First-principles data

At the DFT-PBEsol level, ordered CdS0.5Te0.5 (space group P-4m2) shows an E_form of -0.46 eV/atom.

According to DFT-PBEsol, yttrium tantalate (YTaO4) (space group I-4m2) has an E_form of -3.25 eV/atom. As measured, YTaO4 (M' monoclinic, P2/c) has a formation enthalpy of -2067 kJ/mol (powder, 298 K, oxide melt solution calorimetry with literature oxide enthalpies).